First-principles data

SnFe3 in Fm-3m, ferromagnetic order | DFT (r2SCAN) | atomic volume: 13.7 A^3/atom; vs experiment: SnFe3 (P63/mmc): volume = 13.98 Å³/atom (diffraction)
Al2GaPAs2 in Cm | GFN1-xTB (tight binding) | atomic volume: 22.1 A^3/atom
SnAl2O5 in Cmcm, +1.6% equibiaxial strain in (001) | DFT (PBEsol) | atomic volume: 11.2 A^3/atom
GaSr6N5 in P63/mcm, +3% equibiaxial strain in (0001) | DFT (PBEsol) | atomic volume: 21.5 A^3/atom; vs experiment: unstrained GaSr6N5 (P63/mcm): volume = 20.85 Å³/atom (173 K, diffraction)